Mg2Pd2In (No. 127) by r2SCAN → cell volume per atom 18 Å^3/atom
RaO (radium oxide) (No. 216) by r2SCAN+rVV10 → cell volume per atom 28 Å^3/atom
Zn23Be8PtTe32 (P-42m) by HSEsol → cell volume per atom 26 Å^3/atom
Sb(N3)3 (antimony(III) azide) (No. 2) by r2SCAN+rVV10 → cell volume per atom 14 Å^3/atom
Li2CuSbS4 (No. 121) by r2SCAN → cell volume per atom 21 Å^3/atom
ZnSc3GaAl2O10 (No. 14) by r2SCAN → cell volume per atom 11 Å^3/atom
YNiIn2 (No. 107) by PBEsol → cell volume per atom 20 Å^3/atom; vs experiment: YNiIn2 (Cmcm): volume 20.52 Å³/atom (diffraction)
EuGa3Nb12O35F (No. 1) by r2SCAN → cell volume per atom 12 Å^3/atom
Li26YAu27 (No. 221) by r2SCAN → cell volume per atom 15 Å^3/atom
BaEr2Se4 (No. 62) by r2SCAN+rVV10 → cell volume per atom 28 Å^3/atom; vs experiment: volume 27.92 Å³/atom (100 K, diffraction)
Ba7Ca8Pd(O2)16 (P1), no spin by PBE0 → cell volume per atom 15 Å^3/atom
BaTa2O3(PO4)2 (R-3m) by r2SCAN → cell volume per atom 15 Å^3/atom
RbTeOF5 (No. 1) by r2SCAN → cell volume per atom 16 Å^3/atom
KNbSiO5 (No. 14) by r2SCAN → cell volume per atom 13 Å^3/atom
Ba2AgBiO6 (Fm-3m) by r2SCAN → cell volume per atom 15 Å^3/atom
Sr3Ca2V3O13 (P-1) by r2SCAN+U → cell volume per atom 14 Å^3/atom
Nb2Se (C2/m) by r2SCAN → cell volume per atom 20 Å^3/atom
Ti9Si2C8 (No. 194) by r2SCAN → cell volume per atom 11 Å^3/atom
Pd3As2Se4 (No. 61) by PBEsol → cell volume per atom 19 Å^3/atom
Ru9Zn6GeSb8 (No. 225) by r2SCAN+rVV10 → cell volume per atom 17 Å^3/atom
Li7Zr16N24 (Pmmm) by r2SCAN → cell volume per atom 12 Å^3/atom
InSnNb2S4 (No. 164) by r2SCAN+rVV10 → cell volume per atom 20 Å^3/atom
GdIn15Ge8Te48 (No. 1) by r2SCAN+rVV10 → cell volume per atom 32 Å^3/atom
Y2Th3Pa2Ge2Si11 (No. 6) by r2SCAN → cell volume per atom 20 Å^3/atom
Cs3NbTeS3 (No. 1), spin-unpolarized by r2SCAN+rVV10 → cell volume per atom 38 Å^3/atom
Sc6RuTe2 (No. 189) by LDA → cell volume per atom 21 Å^3/atom
Sr3Ce2O6 (No. 12) by r2SCAN → cell volume per atom 18 Å^3/atom
CsZn2AlTe4 (No. 20) by HSEsol → cell volume per atom 32 Å^3/atom
Ni5Ga2P (No. 65) by r2SCAN → cell volume per atom 12 Å^3/atom
Cs3Ga13As10 (R-3) by r2SCAN → cell volume per atom 25 Å^3/atom
TlScS2 (No. 194) by r2SCAN → cell volume per atom 23 Å^3/atom
VFe3B4 (No. 59) by r2SCAN → cell volume per atom 8 Å^3/atom